Crystal	Space group	System	Theory	Remark	Result	expt.
cubic Laves phase LuCo2	Fd-3m	-	PBE	doubtful	DOS within ~0.2 eV of EF 1.158 states/eV per atom	-
rock-salt HgSe	Fm-3m, no. 225	-	PBEsol	-	DOS within ~0.2 eV of EF 0.509 states/eV per atom; average Fermi velocity 6.925 10⁵ m/s; G_VRH 22.36 GPa; E_VRH 60.88 GPa; elastic modulus C11 109.2 GPa; elastic modulus C12 54.97 GPa	HgSe (F-43m): shear modulus = 14.8 GPa (isotropic average of measured elastic constants)
Ni4Al2BiSb	Pm, no. 6	+1% [001] uniaxial strain, lateral dimensions fixed	LDA	-	DOS within ~0.2 eV of EF 0.412 states/eV per atom; energy relative to the unstrained structure 0.788 meV/atom; applied uniaxial stress (σ > 0 for tension) 1.788 GPa	-
TiTaVSi6	P2, no. 3	(001) biaxial strain, ε = -3%	PBE	-	DOS within ~0.2 eV of EF 0.275 states/eV per atom; energy relative to the unstrained structure 35.81 meV/atom; half-trace of the in-plane stress tensor (compression negative) -14.49 GPa	-
Sn2GeSi	C2/m, no. 12	-	WC	doubtful	DOS within ~0.2 eV of EF 0.072 states/eV per atom	-
Mg2AgCd	Fm-3m, no. 225	-	PBE+D4	-	DOS within ~0.2 eV of EF 0.274 states/eV per atom; average Fermi velocity 12.63 10⁵ m/s	-
Pt2GeSi	Pmc21	-	PBEsol	-	DOS within ~0.2 eV of EF 0.240 states/eV per atom	-
TiCrO3	R32, no. 155	(0001) biaxial strain, ε = +1%	PBE	doubtful	DOS within ~0.2 eV of EF 0.283 states/eV per atom; DOS spin polarization near EF -77.84 %	-
tetragonal BaFe2As2	I4/mmm, no. 139	(001) biaxial strain, ε = +3%	MS2	-	DOS within ~0.2 eV of EF 0.529 states/eV per atom; energy relative to the unstrained structure 10.78 meV/atom; half-trace of the in-plane stress tensor (compression negative) 3.239 GPa	-
FePtNi6	P4/mmm	+3% uniaxial strain along [110]	r2SCAN	-	DOS within ~0.2 eV of EF 0.988 states/eV per atom; DOS spin polarization near EF -67.80 %; largest on-site spin moment 3.173 μ_B	-
ZrTi2NiSi4	Pm, no. 6	[100], [010] shear strain component = +3%	r2SCAN	-	DOS within ~0.2 eV of EF 0.517 states/eV per atom	-
NiPt	R-3m	on the lattice of NiFe	PBE	-	DOS within ~0.2 eV of EF 1.293 states/eV per atom; average Fermi velocity 3.780 10⁵ m/s; DOS spin polarization near EF -54.48 %; largest on-site spin moment 0.650 μ_B	unstrained Ni0.5Pt0.5 (alloy, Fm-3m): ordered moment = 0.28 μB (for Ni, magnetic diffuse neutron scattering)
Ni2Ge	P63/mmc	-	LDA	-	DOS within ~0.2 eV of EF 0.597 states/eV per atom	-
Mn2Co4InAl	R-3m, no. 166	-	PBE	-	DOS within ~0.2 eV of EF 0.679 states/eV per atom; DOS spin polarization near EF 52.93 %; largest on-site spin moment 2.803 μ_B	-
Ta3NiSi4	Pm, no. 6	-	r2SCAN	-	DOS within ~0.2 eV of EF 0.411 states/eV per atom	-
NbWO5	I4mm	-	r2SCAN	-	DOS within ~0.2 eV of EF 0.264 states/eV per atom	-
PtNi3Si4	R3, no. 146	-	r²SCAN+rVV10	-	DOS within ~0.2 eV of EF 0.351 states/eV per atom	-
Bi2RuAlO6	P4/mmm, no. 123	-	r2SCAN	-	DOS within ~0.2 eV of EF 0.213 states/eV per atom; DOS spin polarization near EF -62.20 %; largest on-site spin moment 0.949 μ_B	-
VNiF	R3m, no. 160	-	PBE	-	DOS within ~0.2 eV of EF 0.985 states/eV per atom; average Fermi velocity 2.550 10⁵ m/s	-
CuVO2S	P4/mmm, no. 123	constrained to the CdVO2S lattice	PBE	-	DOS within ~0.2 eV of EF 0.309 states/eV per atom	-
4H hexagonal Ag	-	[0001], [11-20] shear strain component = +4.5%	PBE+D3(BJ)	doubtful: the differences between the cells may be largely numerical noise or rounding	DOS within ~0.2 eV of EF 0.274 states/eV per atom	-
NbMoN2	P-6m2, no. 187	-	PBEsol	-	DOS within ~0.2 eV of EF 0.435 states/eV per atom; average Fermi velocity 4.062 10⁵ m/s	-
Li2CuNbO4	P-6m2, no. 187	-	AM05	-	DOS within ~0.2 eV of EF 0.279 states/eV per atom	-
Zr4Al3	P6/mmm, no. 191	(0001) biaxial strain, ε = -2.4%	LAK	-	DOS within ~0.2 eV of EF 0.468 states/eV per atom	-
CuInO2	R3m, no. 160	-	r2SCAN	-	DOS within ~0.2 eV of EF 0.379 states/eV per atom; average Fermi velocity 1.835 10⁵ m/s	-
SnBiBr	P3m1	-	LDA	-	DOS within ~0.2 eV of EF 0.438 states/eV per atom; average Fermi velocity 7.772 10⁵ m/s	-
CdSiSe2	P-6m2, no. 187	ε_[0001] = -3%, uniaxial	r2SCAN	-	DOS within ~0.2 eV of EF 0.230 states/eV per atom	-
RuSi2	Fm-3m, no. 225	constrained to the CoSi2 lattice	LDA	-	DOS within ~0.2 eV of EF 0.592 states/eV per atom; average Fermi velocity 6.446 10⁵ m/s	-
CoCuAl5	Cm, no. 8	ε_[010] = +2.4%, uniaxial	rev-vdW-DF2	-	DOS within ~0.2 eV of EF 0.379 states/eV per atom	-
NbWS3Se	P3m1, no. 156	-	LDA	-	DOS within ~0.2 eV of EF 0.462 states/eV per atom	-
TiMoAlC	P-3m1, no. 164	pressure: 2 GPa	r2SCAN	-	DOS within ~0.2 eV of EF 0.292 states/eV per atom	-
SnSi2	Fm-3m	-	r2SCAN	-	DOS within ~0.2 eV of EF 0.535 states/eV per atom; average Fermi velocity 12.12 10⁵ m/s	-